Calculated properties

With GGA-PBEsol, we obtain for Sn2CdBeAs4 (space group I-42m) an atomic volume of 24.6 Å3/atom.

When unstrained BaSi2 (P-3m1) is measured, the volume is 25.20 Å³/atom (diffraction). With r²SCAN, we obtain for EuGe2-type barium silicide (under biaxial strain of -1.5% in the (0001) plane) an atomic volume of 25.0 Å3/atom.

Calculations on Bi2Sb2SSeTe4 (space group Cm) (+1% uniaxial strain along [001]) with optPBE-vdW yield an atomic volume of 32.9 Å3/atom.

With CHGNet 0.3.0 (machine-learned potential), we obtain for Al2AgNaS4 (space group I-4) (under biaxial strain of +1% in the (001) plane) an atomic volume of 22.3 Å3/atom.